Simulation summary

hexagonal CoPdS2 [P-6m2, No. 187] | HSE06 | volume: 15 Å³ per atom
triclinic Ba8Cu3Au3Zn2 [P1, No. 1] | r2SCAN+D3(BJ)-ATM | volume: 33 Å³ per atom
CrIr2 [C2/m] | HISS | volume: 13 Å³ per atom
tetragonal W3Pd2 [I4/mmm, No. 139], biaxially strained by +2% in the (110) plane | PBEsol | volume: 15 Å³ per atom
trigonal Pb5CdSe3Te3 [P3m1, No. 156], biaxially strained by -3% in the (11-20) plane | HSE06 | volume: 30 Å³ per atom
famatinite-type In3GaAs4 [I-42m, No. 121] | r2SCAN | volume: 27 Å³ per atom
MoRu8 [I4/mmm] | PBEsol | volume: 14 Å³ per atom
orthorhombic InGa4P3Sb2 [Imm2, No. 44] | PBEsol | volume: 24 Å³ per atom
hexagonal Sc6RuS2 [P-62m, No. 189] | OFR2 | volume: 19 Å³ per atom
rhombohedral SnSi7C2Ge6 [R3m, No. 160], biaxially strained by +1.6% in the (0001) plane | PET-OMat-S (machine-learned potential) | volume: 20 Å³ per atom
AlB2-type niobium diboride | optB88-vdW | volume: 9 Å³ per atom
tetragonal Ni3Pt4Cu [P4/mmm, No. 123], +1% uniaxial deformation along [001] | PBEsol | volume: 13 Å³ per atom
hexagonal BaAg5 [P6/mmm, No. 191] | PET-OMat-S (machine-learned potential) | volume: 24 Å³ per atom [lab value: volume = 21.94 Å³/atom (diffraction)]
orthorhombic SrCa2MoN4 [Pmn2_1, No. 31], external pressure of 2 GPa | PBEsol | volume: 17 Å³ per atom
hexagonal SiHBr3 [P6_3, No. 173], external pressure of 8 GPa | PET-OMAD-S+D3(BJ) (machine-learned potential) | volume: 19 Å³ per atom
Rh7Sn3 [C2/m] | optB86b-vdW | volume: 16 Å³ per atom
orthorhombic NiPt [Pmma, No. 51], external pressure of 9 GPa | MACE-MPA-0 (machine-learned potential) | volume: 13 Å³ per atom
tetragonal ZrPdAg [I4mm, No. 107] | HSE06 | volume: 18 Å³ per atom
NiCo4Ge2 [R-3m], +1.5% biaxial strain in the (0001) plane | PBEsol | volume: 12 Å³ per atom
Ni2Ge [P-62m] | MACE-MPA-0 (machine-learned potential) | volume: 12 Å³ per atom
tetragonal Au2PdIn [I4/mmm, No. 139] | SevenNet-l3i5 (machine-learned potential) | volume: 18 Å³ per atom
orthorhombic Au6Pt5 [Immm, No. 71] | MACE-MPA-0 (machine-learned potential) (remark: doubtful: it relaxed to a cell whose proportions differ from the given one's by over 8%) | volume: 18 Å³ per atom
hexagonal ZrMn6GaPb5 [P-6m2, No. 187] | HSE06 (remark: not the ground state; doubtful) | volume: 21 Å³ per atom
WMoPd4 [P4/mmm] | EAM (force field) | volume: 16 Å³ per atom
tetragonal NdIrSb [I4_1md, No. 109] | PBEsol | volume: 23 Å³ per atom
rhombohedral Ga2Al3BN6 [R3, No. 146] | PET-OMat-S (machine-learned potential) | volume: 10 Å³ per atom
Hg2STe [R3m] | PET-OMat-S (machine-learned potential) | volume: 32 Å³ per atom
Ca2Co2O5 [P4/mmm] | PBEsol (remark: not the ground state; doubtful) | volume: 11 Å³ per atom [lab value: Ca2Co2O5 (Pbcm): volume = 11.94 Å³/atom (100 K, diffraction)]
orthorhombic FeIr2 [Fmmm, No. 69] | r2SCAN | volume: 14 Å³ per atom
monoclinic C28H18N2O2 [P2_1/c, No. 14], external pressure of 1.5 GPa | r2SCAN+D4 | volume: 9 Å³ per atom [lab value: C28H18N2O2 (P21/c) at ambient pressure: volume = 9.75 Å³/atom (296 K, diffraction)]
cubic Cs2CoF6 (cesium hexafluorocobaltate(IV)) [Fm-3m, No. 225] | CHGNet 0.3.0 (machine-learned potential) | volume: 22 Å³ per atom [lab value: volume = 19.68 Å³/atom (diffraction)]
tetragonal MgHf4N5 [I4/m, No. 87], +0.75% uniaxial deformation along [001] | r2SCAN | volume: 11 Å³ per atom